{"compound": "hexagonal Fe3Sn", "method": "r2SCAN", "D(E) averaged from about 0.4 eV below to about 0.4 eV above E_F [states/eV per atom]": 0.539, "spin polarization near the Fermi level [%]": -31.92, "maximum local spin moment [μB]": 2.785, "measured": "ordered moment = 2.27 μB (single crystal, for Fe, 2 K, SQUID saturation magnetisation per Fe)"}
{"compound": "BaLaCuO4", "space_group": "I4mm", "method": "PBEsol", "D(E) averaged from about 0.4 eV below to about 0.4 eV above E_F [states/eV per atom]": 0.263}